Calculated properties

With r²SCAN, we obtain for HfSiC2 (P3m1) (-1.5% biaxial strain in the (11-20) plane) (remark: doubtful) a direction-averaged optical dielectric constant of 11.28 and a n_avg (long-wavelength limit, mean over directions) of 3.359. With r²SCAN, we obtain for a sheet of PtPdS4 an electron affinity (EA) of 5.24 eV. Calculations on Al₄PN₃ (P4̄3m) with GGA-PBE yield a density of 2.924 g/cm^3, a mean nearest-neighbour distance of 2.004 angstrom, a lattice constant a of 4.684 angstrom and an Al-site bond length averaged over the 4 nearest neighbours of 2.034 angstrom. With GGA-PBEsol, we obtain for Au2In3Sb (R3m) (-2.25% biaxial strain in the (0001) plane) an electronic DOS in a window of about ±0.2 eV centered on the Fermi energy of 0.376 states/eV per atom and a mean in-plane normal stress in the tension-positive convention of -1.571 GPa. With GGA-PBEsol, we obtain for CdGeP₂ (R3m) ((0001) biaxial strain, ε = +1.5%) a cell volume per atom of 23.3 Å³ per atom. As measured, unstrained CdGeP2 (I-42d) has a volume of 22.15 Å³/atom (diffraction). Calculations on GaBNP (P3m1) (pressurized to 4 GPa) with LDA yield a theoretical band gap of 0.00 eV. With BLYP, we obtain for a two-dimensional crystal of SnPtS₄ (ε_xx = +3%, other strain components zero, x ∥ shortest lattice vector) an electron affinity (EA) of 4.86 eV. Calculations on ZnSe (P3m1) with r²SCAN yield a conduction-band effective mass of 0.13 m_e. Experimentally, ZnSe (F-43m) has an electron mass of 0.16 m_e (zone-centre band edge, estimated for 0 K).